Calculated properties

Crystal, Space group, System, Functional, Volume [Å³ per atom], observed
Nb4V2Mo3, "P-3m1, no. 164", -1% biaxial strain in the (0001) plane, DFT (PBEsol), 15.6, -
Na2IrF6, "P-31m, no. 162", -, HSE06 hybrid DFT, 13.6, -
Mg2Y3Tl, "P-3m1, no. 164", -, WC, 26.3, -
SrAu2GeS2Se2, "P1, no. 1", -, r2SCAN meta-GGA, 26.7, -
Rb2NiF5, "P4/mmm, no. 123", spins alternating (001) planes, DFT (PBEsol), 17.7, -
Pb2ZrSnO6, "Pmm2, no. 25", +1% biaxial strain in the (001) plane, HSE06 hybrid DFT, 14.3, -
CSe2, "Pnma, no. 62", -, HSE06+D3, 33.5, -
AuAg, I41/amd, started as I41/amd, PET-OMat-S (machine-learned potential), 17.8, -
Ag2CuAl2, "I4mm, no. 107", -, r2SCAN meta-GGA, 15.4, -
CsAlAsH, P3m1, +2.4% biaxial strain in the (0001) plane, TM, 24.7, -
AgAlS2, "R3m, no. 160", -, PET-OMAD-S (machine-learned potential), 18.0, AgAlS2 (P3m1): volume 18.14 Å³/atom (diffraction)
TlSe-type InGaSe2, I4/mcm, started as P4/ncc, WC, 25.4, -
GaSb2Se, "R3m, no. 160", -, r2SCAN+D3(BJ), 26.5, -
Pb4ZnSeTe4, R3m, -, DFT (PBEsol), 38.8, -
K2AgCoCl6, "P-3m1, no. 164", -, DFT (PBEsol), 25.6, -
Lu6TeSSe, "Cm, no. 8", -, r2SCAN meta-GGA, 24.9, -